Computed values

At the DD-RSH-CAM with r2SCAN's spin-orbit coupling level, orthorhombic Mg₁₉Cd₅Te₂₃ (space group Amm2) shows a theoretical bandgap energy of 2.84 eV.
At the DFT-PBEsol level, cubic Mo₃Ir (space group Pm3̄n) shows a theoretical bandgap energy of 0.00 eV. Measurements on it find a band gap of 0 eV (a metal, no gap).
At the DFT-HSE06 level, orthorhombic ordered BeTe₀.₅Se₀.₅ (space group Pna2₁) shows an E_form of -0.69 eV atom⁻¹.
According to DFT-HSE06, orthorhombic CsHfVO₅ (space group Pna2₁) has a theoretical Eg^dir of 4.40 eV and a theoretical fundamental gap including spin–orbit effects of 4.40 eV.
According to r2SCAN+rVV10, trigonal ScCu₂As₂ (space group P3̄m1) has a magnetic moment per atom of 0.00 μ_B/atom.
At the DFT-r2SCAN level, an interstitial H atom (Hᵢ) in tetragonal HoRh₂P₂ (space group I4/mmm) (remark: 4f moments left out) shows an interstitial hydrogen binding energy of -0.95 eV, a relaxation volume of one H interstitial of 3.2 Å^3 and a change in the cell's net magnetic moment due to a single hydrogen interstitial of 0.03 μ_B.
According to DFT-r2SCAN, CsRuIr2As3 (space group F222) has a V/N of 26.3 Å³ per atom.
According to DFT-r2SCAN, orthorhombic Pt₅Cd₂AlSi₇ (space group Cmm2) has a V/N of 16.8 Å³ per atom.
At the r2SCAN+rVV10 level, a (106̄)-oriented surface of monoclinic Cd₇Sb₂Te₄ (space group C2/c) (remark: perhaps lowered by a distortion) shows a surface energy γ of 0.39 J/m^2.
At the DFT-r2SCAN level, CsPt3Ga4 (space group P4/mmm) shows a theoretical density of 8.99 g/cc, a cohesive energy of 4.13 eV atom⁻¹ and a DOS at the Fermi level of 0.355 per eV per atom.
According to HSE06 (on a learned potential's structures, which DFT didn't relax again where its forces were small, with any size correction from that potential's own relaxations, and in HSE06's lattice), AlCrV2O6 (space group R3) (ion: Cu, by: interstitial, directions: 1) has a copper interstitial migration energy along the most favorable pathway (HSE06) of 2.54 eV.
At the DFT-r2SCAN level, monoclinic Ce₂HfO₅ (space group C2/c) shows a V/N of 14.8 Å³ per atom.
At the DFT-PBEsol level, a (310)-oriented surface of orthorhombic Ba₂Cu₂Ga (space group Immm) shows a surface energy γ of 0.57 J/m^2.
At the DFT-r2SCAN level, monoclinic Sc₃SiTe₂ (space group C2/m) shows a magnetic moment per atom of 0.00 μ_B/atom.
At the DFT-r2SCAN level, tetragonal LaNi₂P₂ (space group I4/mmm) shows a magnetic moment per atom of 0.00 μ_B/atom.
At the r2SCAN+rVV10 level, tetragonal ordered Sr₀.₂₅Ca₀.₇₅Se₀.₅S₀.₅ (space group I4/mmm) shows a theoretical density of 3.50 g/cc, a formation energy ΔEcp relative to the most competing phases of 34 meV/atom and a cohesive energy of 4.91 eV atom⁻¹.
At the the study of a defect (r2SCAN, against HSE06's band edges, with one trapped carrier's self-interaction removed) level, an As substitutional on Se (As_Se) in cubic Sr₃SnSe₄ (space group I4̄3m) shows a defect formation energy E_f (EF at midgap, most favorable chemical potentials) of 0.49 eV.
According to DFT-r2SCAN, a (21̄1̄1)-oriented surface of trigonal ReAu₅Bi₃Sb₃As₆ (space group P3̄) has a surface energy γ of 0.44 J/m^2.
According to DFT-r2SCAN, a (210)-oriented surface of orthorhombic ZnGaO(BO₃) (space group Pnma) has an ionization potential (IP) of 6.46 eV.
At the DFT-r2SCAN level, hexagonal Hf₄Zr₅N₁₀ (space group P6₃/mmc) shows a magnetic moment per atom of 0.00 μ_B/atom.
According to DFT-r2SCAN, tetragonal Zr₆Os₄Tl₃ (space group I4/mmm) (remark: the magnetic order is undecided) has a magnetic moment per atom of 0.02 μ_B/atom.
At the DFT-r2SCAN level, tetragonal Sr₂CdS₂F₂ (space group P4₂/nmc) shows a V/N of 20.6 Å³ per atom.
According to r2SCAN+rVV10, CsY14Zr7Ni14Si14Cl14 (space group P-3) has a magnetic moment per atom of 0.00 μ_B/atom.
At the r2SCAN+rVV10 level, rhombohedral divanadium trioxide shows a K0 of 210 GPa. Experimentally, it has a bulk modulus of 175 GPa (karelianite, corundum type, 300 K).